Compound; Space group; Case; experimental value; Functional; Remark; Result
InGa4As5; Imm2; +1% biaxial strain in the (001) plane; -; PBE; -; "lattice constant a 4.167 Å; b 20.85 Å; unit cell dimension c 5.782 Å; theoretical density 5.078 g/cm³; ⟨dNN⟩ 2.514 Å; shortest In–neighbor distance in the first coordination shell 2.636 Å"
intermetallic Mn₂Fe₂CoNi₃; P4mm; at 5 GPa; -; PBEsol; -; "average DOS within approximately ±0.2 eV of the Fermi level 1.195 states/eV per atom; largest local magnetic moment (spin contribution) 2.307 μB"
YNi₂B₂C; I4/mmm; +2% biaxial strain in the (001) plane; unstrained YNi2B2C (I4/mmm): band gap = 0 eV (a metal, no gap); WC; -; computed band-gap energy 0.00 eV
tungsten niobium carbide (WNbC); P3m1; -; -; r2SCAN; -; enthalpy of formation -0.36 eV/atom
hafnium vanadium silicide (HfV₂Si₃); Cmmm; on the lattice of HfTi2Si3; -; LAK; -; average DOS within approximately ±0.2 eV of the Fermi level 0.651 states/eV per atom
rhombohedral BiAlO₃; R3c; +2.4% uniaxial strain along [0001], other dimensions held; -; PBEsol; -; CBM effective mass 0.41 mₑ
barium hafnium ruthenium oxide (Ba₂HfRuO₆); P4/mmm; +1.6% biaxial strain in the (001) plane; -; r2SCAN; not the ground state; magnetic moment 0.22 μ_B/atom
InB₃N₃As; Pmm2; at 0.5 GPa; -; LDA; -; V/N 17.1 A^3/atom
LiBr; F-43m; -; LiBr (Fm-3m): volume = 20.81 Å³/atom (diffraction); RPBE; -; V/N 27.4 A^3/atom
tungsten zirconium selenide (W₃ZrSe₈); P6̄m2; -; -; GFN1-xTB (tight binding); -; "G_Hill 27.24 GPa; Hill-averaged Young's modulus 69.47 GPa; elastic modulus C11 148.9 GPa; elastic modulus C12 38.30 GPa; elastic modulus C13 13.52 GPa; elastic modulus C33 72.29 GPa"
ordered W₀.₅Mo₀.₅S₁.₅Se₀.₅; P3m1; -3% biaxial strain in the (0001) plane; -; PBE+D3(BJ); without LO-TO splitting; top zone-centre optical mode 453 cm-1
ordered In₀.₂₅Ga₀.₂₅Al₀.₅N; Cm; -2% biaxial strain in the (001) plane; -; HSE06@PBE; -; computed band-gap energy 2.97 eV
TaSiC₂; P6₃mc; on the lattice of TiSiC2; -; PBEsol; -; "⟨dNN⟩ 1.918 Å; average Ta-site bond length (4 nearest neighbors) 2.033 Å"
potassium lithium bismuth chloride (K₂LiBiCl₆); P4/mmm; -; -; PET-OMat-S (machine-learned potential); -; lowest Γ-point phonon frequency excluding acoustic modes (imaginary reported as negative) -93.51 cm-1
Ni4As3Bi; Pmm2; -1% uniaxial strain along [100]; -; PBE; -; "lattice constant a 3.720 Å; b 5.146 Å; unit cell dimension c 6.649 Å; theoretical density 8.721 g/cm³; ⟨dNN⟩ 2.457 Å; shortest As–neighbor distance in the first coordination shell 2.400 Å"
GeBi₃SbTe₇; P3m1; -1.2% biaxial strain in the (0001) plane; -; GLLB-SC; -; CBM effective mass 0.16 mₑ
HfSiO4; Cmmm; -; HfSiO4 (amorphous): band gap = 6.0 eV; GW (G0W0@PBE); -; computed band-gap energy 3.67 eV
TaVCN; P6̄; -; -; PET-OMat-S (machine-learned potential); -; lowest Γ-point phonon frequency excluding acoustic modes (imaginary reported as negative) 135.9 cm-1
intermetallic SrIn₂Ag; P4/mmm; -1.5% uniaxial strain along [100]; -; PBEsol; without LO-TO splitting; top zone-centre optical mode 138 cm-1
bismuth arsenide (Bi₃As₅); R3m; -; -; MACE-MPA-0 (machine-learned potential); doubtful: it relaxed to a cell whose proportions differ from the given one's by over 8%; compression modulus 40 GPa
ordered Hg₀.₅Mg₀.₂₅Zn₀.₂₅S; P3m1; P3m1 order with 10% unlike pairs; -; PBE; doubtful: it includes the strain energy of another functional's geometry; energy measured from that of the P3m1 ordering with an unlike-pair fraction of 40% -2.881 meV atom⁻¹
GeFeH₂; Cmmm; -; -; PBE; -; "average DOS within approximately ±0.4 eV of the Fermi level 0.539 states/eV per atom; largest local magnetic moment (spin contribution) 1.882 μB"
AgNiCrF6; C2/c; -; -; r2SCAN; -; largest local magnetic moment (spin contribution) 2.860 μB
Pb₇GeO₈; Cm; -; -; r2SCAN; doubtful; hole effective mass (harmonic mean over directions) 4.262 mₑ
hcp Tm; P63/mmc; +3% biaxial strain in the (0001) plane; unstrained Tm (hexagonal, P63/mmc): ordered moment = 7 μB (for Tm, neutron diffraction); LDA; -; "largest local magnetic moment (spin contribution) 1.172 μB; E_strain 11.08 meV atom⁻¹; mean in-plane stress σ∥ (positive = tensile) 2.007 GPa"
MgAgZnSn; F-43m; -; -; optB88-vdW; -; computed band-gap energy 0.00 eV
W3MoS8; P-6m2; +2.4% uniaxial strain along [0001], other dimensions held; Mo0.25W0.75S2 (alloy, P63/mmc): band gap = 2.27 eV (1 layer, 300 K, scanning tunnelling spectroscopy); r²SCAN+rVV10; -; computed direct gap Eg,dir 1.613 eV
ordered Hf₀.₅Zr₀.₅N; P4/mmm; -1% biaxial strain in the (001) plane; -; PBEsol; -; lowest Γ-point phonon frequency excluding acoustic modes (imaginary reported as negative) 180.1 cm-1
intermetallic FePd₃; Pm3̄m; on the lattice of FeCo3; -; PET-OMat-S (machine-learned potential); without LO-TO splitting; top zone-centre optical mode 379 cm-1
ordered W₀.₈₇₅Mo₀.₁₂₅; P4̄m2; -1% uniaxial strain along [110]; -; GFN1-xTB (tight binding); -; V/N 17.8 A^3/atom
Zr2Ti2CN3; R-3m; -; -; PBEsol; -; computed band-gap energy 0.00 eV
GaAlN2; Pmc21; -2% uniaxial strain along [010]; -; r2SCAN; -; computed direct gap Eg,dir 3.587 eV